We ran DFT-PBEsol on triclinic AlGaNP [P1] (+2.25% uniaxial strain parallel to [100]) (remark: without LO-TO splitting) and found that its highest phonon wavenumber at q = 0 (without LO–TO splitting) is 657 cm⁻¹.
When CsIF6 [R-3] (+1% biaxial strain in the (10-10) plane) is calculated with DFT-r2SCAN (remark: without LO-TO splitting), the highest phonon wavenumber at q = 0 (without LO–TO splitting) is 564 cm⁻¹.
When rhombohedral ordered In₀.₈Ga₀.₂P [R3m] is calculated with GFN1-xTB (tight binding) (remark: without LO-TO splitting), the highest phonon wavenumber at q = 0 (without LO–TO splitting) is 364 cm⁻¹.
When orthorhombic Sr₂Ag [Pnnm] is calculated with PET-OMat-S (machine-learned potential) (remark: without LO-TO splitting), the highest phonon wavenumber at q = 0 (without LO–TO splitting) is 125 cm⁻¹.
We ran DFT-HSE06 on orthorhombic NiSi [Pmmn] (lattice fixed to that of NiAl) (remark: without LO-TO splitting) and found that its highest phonon wavenumber at q = 0 (without LO–TO splitting) is 285 cm⁻¹. Experimentally, NiSi (Pnma) has a highest zone-centre phonon of 398 cm⁻¹ (film, Raman scattering at room temperature).
We ran DFT-r2SCAN on GaSb (shear strain of +3.6% between the [001] and [110] directions) (remark: without LO-TO splitting) and found that its highest phonon wavenumber at q = 0 (without LO–TO splitting) is 227 cm⁻¹. Experimentally, GaSb (F-43m) has a highest zone-centre phonon of 226 cm⁻¹ (by Raman scattering, on a bulk sample).
When rhombohedral ordered Cd₀.₂₅Hg₀.₅Zn₀.₂₅Te [R3m] is calculated with DFT-r2SCAN (remark: without LO-TO splitting), the highest phonon wavenumber at q = 0 (without LO–TO splitting) is 178 cm⁻¹.
We ran PET-OMat-S (machine-learned potential) on tetragonal LaScAl₂ [P4/mmm] (remark: without LO-TO splitting) and found that its highest phonon wavenumber at q = 0 (without LO–TO splitting) is 246 cm⁻¹.
We ran DFT-PBEsol on zincblende BP [F4̄3m] (shear strain of +3% between the [110] and [001] directions) (remark: without LO-TO splitting) and found that its highest phonon wavenumber at q = 0 (without LO–TO splitting) is 825 cm⁻¹. Measurements on unstrained BP (zinc blende, F-43m) find a highest zone-centre phonon of 794 cm⁻¹ (300 K, Raman scattering).
We ran DFT-r2SCAN on Ba2Ir2RhAuB4 [C222] (remark: without LO-TO splitting) and found that its highest phonon wavenumber at q = 0 (without LO–TO splitting) is 638 cm⁻¹.
When orthorhombic Mo₃AlGa₂Sb₃ [Fmm2] (-2.4% (100) biaxial strain, out-of-plane dimension fixed) is calculated with DFT-r2SCAN (remark: without LO-TO splitting), the highest phonon wavenumber at q = 0 (without LO–TO splitting) is 359 cm⁻¹.
We ran DFT-PBEsol on SrCa2Se3 [P-3m1] (remark: without LO-TO splitting) and found that its highest phonon wavenumber at q = 0 (without LO–TO splitting) is 250 cm⁻¹.
When tetragonal Zr₄CuAg [P4/mmm] is calculated with DFT-HSE06 (remark: without LO-TO splitting), the highest phonon wavenumber at q = 0 (without LO–TO splitting) is 211 cm⁻¹.
We ran DFT-PBEsol on SrZnOTe [P63mc] (remark: without LO-TO splitting) and found that its highest phonon wavenumber at q = 0 (without LO–TO splitting) is 570 cm⁻¹.
We ran DFT-PBEsol on trigonal LiLuAg₂P₂ [P3̄m1] (remark: without LO-TO splitting) and found that its highest phonon wavenumber at q = 0 (without LO–TO splitting) is 360 cm⁻¹.
When MgZnO2 [Pmc21] is calculated with r2SCAN+D3(BJ)-ATM (remark: without LO-TO splitting), the highest phonon wavenumber at q = 0 (without LO–TO splitting) is 564 cm⁻¹.
We ran rVV10 on trigonal WMo₂Se₂Te₄ [P3m1] (+2% isotropic strain within the (0001) plane) (remark: without LO-TO splitting) and found that its highest phonon wavenumber at q = 0 (without LO–TO splitting) is 274 cm⁻¹.
When rhombohedral ordered Mg₀.₄Zn₀.₆S₀.₈Se₀.₂ [R3m] is calculated with DFT-r2SCAN (remark: without LO-TO splitting), the highest phonon wavenumber at q = 0 (without LO–TO splitting) is 400 cm⁻¹.
When In5P2Sb3 [Imm2] is calculated with DFT-r2SCAN (remark: without LO-TO splitting), the highest phonon wavenumber at q = 0 (without LO–TO splitting) is 315 cm⁻¹.
We ran DFT-PBEsol on zincblende GaN (remark: without LO-TO splitting) and found that its highest phonon wavenumber at q = 0 (without LO–TO splitting) is 534 cm⁻¹. In the lab, it shows a highest zone-centre phonon of 552 cm⁻¹.
We ran SevenNet-l3i5 (machine-learned potential) on trigonal Ba₂TiMnSe₆ [P3̄m1] (+1.5% isotropic strain within the (0001) plane) (remark: not the ground state; without LO-TO splitting) and found that its highest phonon wavenumber at q = 0 (without LO–TO splitting) is 262 cm⁻¹.
When monoclinic ZrVSe₂Te₂ [P2/m] is calculated with rVV10 (remark: without LO-TO splitting), the highest phonon wavenumber at q = 0 (without LO–TO splitting) is 240 cm⁻¹.
We ran DFT-PBEsol on monoclinic TaV₃CN [Cm] (remark: without LO-TO splitting) and found that its highest phonon wavenumber at q = 0 (without LO–TO splitting) is 734 cm⁻¹.
We ran DFT-PBEsol on Co2WSi3 [P-4m2] (remark: without LO-TO splitting) and found that its highest phonon wavenumber at q = 0 (without LO–TO splitting) is 408 cm⁻¹.